B2 BaSe | r²SCAN+rVV10 | shear modulus 23.2 GPa | Young's modulus 59.4 GPa | Poisson ratio 0.28 | density 5.82 g/cm³ | hydrostatic bulk modulus 45.4 GPa | universal anisotropy index 2.5 [measured: BaSe (B1, Fm-3m): density 5.02 g/cm³; BaSe (Fm-3m): bulk modulus 43.4 GPa]
Mg2Pd2Pt4B (I4/mmm) | DFT (r2SCAN) | unscreened plasma energy of free electrons 3.96 eV | least unscreened plasma energy over polarisations 3.70 eV | lowest plasmon 22.51 eV | plasmonic quality −ε1/ε2 at 633 nm 0.41 | sunlight absorbed by an opaque piece 38 % | daylight through a 10 nm film 21 %